SnSiO4 (Cmmm), (001) biaxial strain, ε = +1.6% / DFT-PBE / volume 10.4 Å³ per atom
Mg3ZnF8 (Pmmm) / GLLB-SC / mean electron effective mass 0.74 electron masses
PtVSSe3 (P3m1), (0001) biaxial strain, ε = -0.8% / PBE+D3(BJ) / lattice constant a 3.528 Å / lattice constant c 10.65 Å / density 7.450 g/cm³ / mean distance to the nearest neighbour 2.468 Å / shortest distance from Pt to its first shell of neighbours 2.394 Å / longest distance from Pt to its first shell of neighbours 2.476 Å
Ni4FeLa (P-6m2), (11-20) biaxial strain, ε = +1.2% / DFT (LDA) / density of states within about 0.2 eV of the Fermi level 1.001 states/eV per atom / spin polarisation near the Fermi level -60.58 % / largest spin moment on one atom 2.681 μB [experiment: unstrained Ni4FeLa (alloy, P6/mmm): ordered moment = 2.11 μB (for Fe, 20 K, neutron powder diffraction)]
zinc selenide (ZnSe) (P63mc), using the ZnS cell parameters / AM05 / calculated smallest direct gap 2.034 eV [experiment: unstrained ZnSe (wurtzite, P63mc): band gap = 2.8 eV (0 K, direct)]
TiHfPbSrO6 (Pmm2) / DFT-PBE / hole mass (harmonic mean over directions) 0.540 m_e
CoZn (P-6m2), +0.75% biaxial strain in the (0001) plane / CHGNet 0.3.0 (machine-learned potential) / volume 12.5 Å³ per atom
L10 CuNi (P4/mmm) / DFT (r2SCAN) / volume 10.9 Å³ per atom
SiC (P3m1), -0.75% biaxial strain in the (0001) plane / DFT-PBEsol / volume 10.2 Å³ per atom [experiment: unstrained SiC (R3m): volume = 10.33 Å³/atom (diffraction)]
KSbN2O8 (R-3), (0001) biaxial strain, ε = +3% / PBE+D3(BJ) / calculated band gap 1.96 eV
Ru4Pt (P-3m1), -3% biaxial strain in the (0001) plane / PET-OMat-S (machine-learned potential) / energy relative to the unstrained cell 51.93 meV/atom / mean in-plane stress, positive in tension -21.30 GPa
SnSTe (R3m) / DFT (r2SCAN) / formation energy 0.00 eV per atom
AlInYN3 (P3m1), (0001) biaxial strain, ε = -1% / DFT-PBEsol / hole mass (harmonic mean over directions) 0.671 m_e / energy relative to the unstrained cell 3.338 meV/atom / mean in-plane stress, positive in tension -4.390 GPa
sodium bismuthate (NaBiO3) (R3c), relaxed from R3c / DFT-PBEsol / volume 13.3 Å³ per atom [experiment: NaBiO3 (R-3): volume = 14.31 Å³/atom (diffraction)]
W3Nb2C2N3 (P-6m2) / DFT (r2SCAN) / formation energy -0.56 eV per atom
Cs2Ni3P2I2 (Fmm2), -1% biaxial strain in the (100) plane / DFT-PBEsol / lattice constant a 6.347 Å / lattice constant b 14.79 Å / lattice constant c 10.76 Å / density 4.980 g/cm³ / mean distance to the nearest neighbour 2.582 Å / shortest distance from Cs to its first shell of neighbours 3.585 Å
AlAg2Co2As (P3m1) / SevenNet-l3i5 (machine-learned potential) / volume 15.6 Å³ per atom
Zn3Be2S4Se (R3m) / DFT-PBEsol / mean electron effective mass 0.21 electron masses
Al2GaInSb4 (P1), Cm atomic arrangement with 54% mixed pairs / hybrid DFT (HSE06) (remark: doubtful: it includes the strain energy of another functional's geometry) / energy relative to the Cm order with 46% unlike pairs 1.200 meV/atom
NbBiSr2O6 (P4/mmm) / DFT (LDA) / density of states within about 0.2 eV of the Fermi level 0.124 states/eV per atom
Co4TaNb (F-43m) / SevenNet-0 (machine-learned potential) / bulk modulus 208 GPa
AgMg2GaSe4 (Pmn21) / optB86b-vdW / mean electron effective mass 0.15 electron masses
Sc2AlGa3N6 (Cm), at 1.5 GPa / hybrid DFT (HSE06) / calculated smallest direct gap 3.176 eV
AsGa2AlN4 (Pm) / PET-OMAD-S+D3(BJ) (machine-learned potential) / formation energy -0.43 eV per atom